LiGaO2 [Pna21] | DFT-PBEsol | lowest optical-branch frequency at the BZ center (negative for an imaginary mode): 123.3 cm-1 | orientationally averaged electronic relative permittivity ε_r,∞: 3.330 | n_avg (long-wavelength limit, mean over directions): 1.825; vs experiment: electronic permittivity 3.02 (along c, by spectroscopic ellipsometry), refractive index 1.7351 (single crystal, at 580 nm, least principal value)
Cr3Si-type OsMo3, ε_biax = +2.4% in the (001) plane, all other strains zero | PET-OMat-S (machine-learned potential) | lowest optical-branch frequency at the BZ center (negative for an imaginary mode): 98.42 cm-1